Computed values

## chalcopyrite MgSiP2 (space group I-42d), -0.75% uniaxial strain along [001]
DFT-PBEsol results
cell volume per atom: 20.7 A^3/atom
measured: unstrained MgSiP2 (I-42d): volume 20.65 Å³/atom (diffraction)

## intermetallic LaZnAl (space group #44), +2% biaxial strain in the (001) plane
DFT-PBEsol results
cell volume per atom: 22.6 A^3/atom

## intermetallic Mg3Ir2RhSn3 (space group #189)
DFT-r2SCAN results
cell volume per atom: 17.9 A^3/atom

## ZrNi2Si2 (zirconium nickel silicide) (space group #139)
BLYP results
cell volume per atom: 14.5 A^3/atom
measured: volume 13.61 Å³/atom (diffraction)

## intermetallic WPd3 (space group #194)
DFT-HSE06 results
cell volume per atom: 14.7 A^3/atom

## Ba2AgAuO4 (barium silver gold oxide) (space group #12)
DFT-PBEsol results
cell volume per atom: 17.5 A^3/atom

## intermetallic Zr2MoAu (space group #123)
PET-MAD-S 1.6 (machine-learned potential) results
cell volume per atom: 19.3 A^3/atom

## ZrTiSe4 (zirconium titanium selenide) (space group #10), +1.5% biaxial strain in the (100) plane
rVV10 results
cell volume per atom: 24.7 A^3/atom
measured: unstrained ZrTiSe4 (P2/m): volume 23.13 Å³/atom (diffraction)

## cubic Laves phase TiCo2
HSE12 results
cell volume per atom: 11.7 A^3/atom
measured: volume 12.55 Å³/atom (diffraction)

## KRbMgZn2Se4 (space group Cm)
DFT (LDA) results
cell volume per atom: 24.1 A^3/atom

## Al2NP (space group #160), at 7.5 GPa
revTPSS results
cell volume per atom: 14.2 A^3/atom

## Na4Li2PSb (space group #38)
PET-OMat-S (machine-learned potential) results
cell volume per atom: 24.3 A^3/atom

## scheelite strontium tungstate
DFT-PBEsol results
cell volume per atom: 14.4 A^3/atom

## CdZn2Te3 (space group Cc), -1.5% biaxial strain in the (001) plane
DFT (LDA) results
cell volume per atom: 28.9 A^3/atom

## intermetallic Ti3Cu2 (space group #139), at 2 GPa
DFT-HSE06 results
cell volume per atom: 14.7 A^3/atom

## LaAuSO2 (space group #4), -1.2% biaxial strain in the (001) plane
DFT-r2SCAN results
cell volume per atom: 20.1 A^3/atom

## LaRu2Al2B (lanthanum ruthenium aluminum boride) (space group #123)
DFT-PBEsol results
cell volume per atom: 16.4 A^3/atom
measured: volume 16.73 Å³/atom (295 K, diffraction)

## MgCd2SbClI2 (space group Pm)
MACE-MPA-0 (machine-learned potential) results
cell volume per atom: 39.2 A^3/atom

## Ca2Zn2OSe2F2 (space group I4/mmm)
DFT-r2SCAN results
cell volume per atom: 16.1 A^3/atom

## intermetallic Zr2Zn (space group #12)
DFT-r2SCAN results
cell volume per atom: 20.4 A^3/atom

## Ca2Pd2Li (space group Immm)
DFT-PBEsol results
cell volume per atom: 20.8 A^3/atom

## intermetallic TaRu2Ti (space group #225)
DFT (LDA) results
cell volume per atom: 14.5 A^3/atom

## Pt5Se6Te4 (space group #156), at 2 GPa
HSE06+D3(BJ) results
cell volume per atom: 20.1 A^3/atom

## SiGe3 (space group #160), -1.5% biaxial strain in the (0001) plane
DFT-PBEsol results
cell volume per atom: 21.5 A^3/atom

## aluminum arsenide
DFT-r2SCAN results
cell volume per atom: 22.9 A^3/atom
measured: volume 22.67 Å³/atom (diffraction)

## Ni2Ag2SnSb (nickel silver tin antimonide) (space group #99)
MACE-MPA-0 (machine-learned potential) results
cell volume per atom: 17.5 A^3/atom

## CuGaSiSe4 (space group #82)
PET-MAD-S 1.6 (machine-learned potential) results
cell volume per atom: 23.3 A^3/atom

## RbNaHgF6 (rubidium sodium mercury fluoride) (space group #149)
SOGGA results
cell volume per atom: 19.4 A^3/atom

## intermetallic TiIrPtAu (space group #47)
DFT (LDA) results
cell volume per atom: 14.8 A^3/atom

## CdSnAsSb (space group #8)
HISS results
cell volume per atom: 31.1 A^3/atom

## Zn2Sb2O7 (space group #15)
SevenNet-0 (machine-learned potential) results
cell volume per atom: 14.9 A^3/atom

## In5Al2P7 (indium aluminum phosphide) (space group #160)
PET-OMat-S (machine-learned potential) results
cell volume per atom: 24.7 A^3/atom